Computed values

- LiI [Fm-3m], at 4 GPa: DFT-r2SCAN unit-cell parameter a 5.734 Å, density 4.715 g/cc, nearest-neighbor distance averaged over all atoms 2.867 Å, shortest center-to-vertex distance in the I coordination polyhedron 2.867 Å, largest I–ligand distance in the first coordination shell 2.867 Å, ΔV/V0 -12.47 %; vs observed: LiI (Fm-3m) at ambient pressure: density 4.06 g/cm³ (activated scintillator); LiI (rock salt, Fm-3m) at ambient pressure: a = 6 Å (X-ray diffraction)
- Mn₂CuLiO₄ [#2]: PET-OMat-S (machine-learned potential) bulk modulus K 101 GPa
- NbTaN₂ [#44]: MACE-MPA-0 (machine-learned potential) (remark: without LO-TO splitting) highest-frequency Γ mode without LO–TO splitting 509 cm⁻¹
- ilmenite-type manganese metastannate [#148]: DFT-PBE unit-cell parameter a 5.415 Å, c-axis lattice parameter 14.64 Å, density 5.938 g/cc, nearest-neighbor distance averaged over all atoms 2.083 Å; vs observed: a = 5.359, c = 14.505 Å (diffraction)
- Al₂SbAs [#160], (0001)-plane biaxial strain: -0.8%: PET-OMat-S (machine-learned potential) lowest zone-center optical phonon frequency (negative if imaginary) 57.19 cm⁻¹
- SnSi₄Ge₅ [#82], uniaxial strain ε = +0.8% along [001]: DFT (LDA) harmonic mean of the directional hole effective masses 0.148 m₀, E_strain 0.483 meV/atom, uniaxial stress σ (positive in tension) 0.887 GPa
- Ba₂FeNbO₆ (BFN) [#123]: DFT-PBEsol (remark: not the ground state) total magnetic moment per atom 0.39 μ_B/atom
- Hf₂Ba₂Se₃Te₃ [#187], under 1 GPa pressure: DFT-PBE average DOS within approximately ±0.2 eV of the Fermi level 0.276 states/eV per atom
- V₂TaC₂Si [#156]: PET-OMat-S (machine-learned potential) elastic tensor component C44 170.8 GPa, Poisson's ratio (Voigt–Reuss–Hill average) 0.245, longitudinal sound speed in the polycrystalline material 7.014 km s⁻¹, speed of sound (shear waves, polycrystal) 4.074 km s⁻¹, elastic Debye temperature θD 597.5 K
- SrBaF₄ [#123], (100)-plane biaxial strain: -1%: DFT-PBE (remark: without LO-TO splitting) highest-frequency Γ mode without LO–TO splitting 331 cm⁻¹
- Co₃Li₂Na₄O₆ [#15]: PBE+U unit-cell parameter a 11.69 Å, cell length b 12.27 Å, c-axis lattice parameter 6.064 Å, β (conventional cell) 119.9 deg
- SnTiSe₄ [#164], (0001)-plane biaxial strain: +1.5%: PBE+D3(BJ) εzz (z normal to the (0001) plane) -1.252 %
- MnO₂ (manganese dioxide) [#141]: DFT-PBEsol (remark: not the ground state) total magnetic moment per atom 1.00 μ_B/atom
- GeSi₃ [#44], (010)-plane biaxial strain: +0.5%: DFT-PBEsol largest Ge–ligand distance in the first coordination shell 2.450 Å, εzz (z normal to the (010) plane) -0.171 %
- AgLaSTe [#14]: SevenNet-0+D3(BJ) (machine-learned potential) average volume per atom 24.3 Å³ per atom
- Co [Fm-3m]: DFT-PBE elastic Debye temperature θD 502.5 K; vs observed: Debye temperature 410 K (cubic)
- W₃VS₄Se₄ [#156], same cell size and shape as TaW₃S₄Se₄: DFT-PBE average DOS within approximately ±0.4 eV of the Fermi level 0.158 states/eV per atom, spin polarisation of the electronic states near the Fermi level -21.60 %, largest atomic spin magnetic moment 0.692 μB
- AlCuRbN₂ [#115], (001)-plane biaxial strain: +0.5%: PW91 (remark: doubtful: the run may have ended in a false, metastable or unconverged electronic or spin state) total magnetic moment per atom 0.00 μ_B/atom
- ZnCdGe₄O₁₀ [#38], (001)-plane biaxial strain: -2.4%: DFT-HSE06 computed direct band gap 3.236 eV
- As₂Te₃ (arsenic(III) telluride), free-standing 2D crystal, in-plane εxx = εyy = +1.2%: DFT-r2SCAN computed direct band gap 0.803 eV
- IrNiGeSi [Pmc21], +3.6% uniaxial strain along [001]: DFT-PBEsol (remark: doubtful) E_strain 9.624 meV/atom
- PdPt3S3Te [Pm]: DFT-PBE (remark: doubtful: the gap is so narrow that the bands may be crossed or inverted) computed direct band gap 0.061 eV
- BiNbLi₂O₆ [#146], (0001)-plane biaxial strain: -1%: PET-MAD-S 1.6+D3(BJ) (machine-learned potential) average volume per atom 11.3 Å³ per atom
- Hf₂S (dihafnium sulfide) [#194], (11-20)-plane biaxial strain: -0.5%: DFT-PBE εzz (z normal to the (11-20) plane) 0.465 %
- MnSiN₂ (manganese silicon nitride) [#33], (010)-plane biaxial strain: +0.5%: DFT-PBEsol harmonic mean of the directional hole effective masses 1.223 m₀, largest atomic spin magnetic moment 3.916 μB, E_strain 0.514 meV/atom, mean in-plane stress σ∥ (positive = tensile) 1.737 GPa
- SnMg₄SiO₈ [#216], (001)-plane biaxial strain: -2.4%: DFT-PBEsol (remark: doubtful) harmonic mean of the directional hole effective masses 2.886 m₀
- WZrC₂ [#187], (0001)-plane biaxial strain: -2%: revPBE average DOS within approximately ±0.2 eV of the Fermi level 0.657 states/eV per atom, mean magnitude of the group velocity on the Fermi surface 3.143 10⁵ m/s, E_strain 18.18 meV/atom, mean in-plane stress σ∥ (positive = tensile) -12.25 GPa
- NbV₂RuO₈ [#8], uniaxial strain ε = +0.75% along [001]: DFT-PBE computed band gap 0.00 eV
- HfSi₅N₈ [#6]: DFT-PBE harmonic mean of the directional hole effective masses 1.203 m₀
- Y2ScInN4 [R3m], -3% biaxial strain in the (0001) plane: DFT-PBE electron effective mass 0.36 m₀
- Co₄MoAl [#216]: DFT-PBEsol enthalpy of formation -0.09 eV/atom
- hexagonal diamond silicon: modified Tersoff (force field) lowest zone-center optical phonon frequency (negative if imaginary) 192.6 cm⁻¹